First-principles data

Calculations on copper mercury germanide (Cu9Hg2Ge) (space group P4/mmm) with optB88-vdW yield a mean atomic volume of 14 A^3/atom.

With DFT-PBEsol, we obtain for BC2V6 (space group R-3) a mean atomic volume of 11 A^3/atom.

Calculations on SrAg2Sn3 (space group P6/mmm) with MS0 yield a mean atomic volume of 26 A^3/atom.

With DFT-r2SCAN, we obtain for Ba2Ca2LiZn (space group Amm2) a mean atomic volume of 41 A^3/atom.

Calculations on intermetallic Co2NiPd (space group P2_1/m) with PET-OMat-S (machine-learned potential) yield a mean atomic volume of 12 A^3/atom.

Measurements on C32H30O8S2 (P-1) at ambient pressure find a volume of 9.78 Å³/atom (100 K, diffraction). With PET-OMAD-S+D3(BJ) (machine-learned potential), we obtain for C32H30O8S2 (space group P-1) (1 GPa) a mean atomic volume of 9 A^3/atom.

Calculations on copper aluminum gallium oxide (Cu4AlGa3O8) (space group P1) with MACE-MPA-0 (machine-learned potential) yield a mean atomic volume of 12 A^3/atom.

With PET-OMAD-S (machine-learned potential), we obtain for intermetallic Pd5Au (space group P4/mmm) a mean atomic volume of 15 A^3/atom.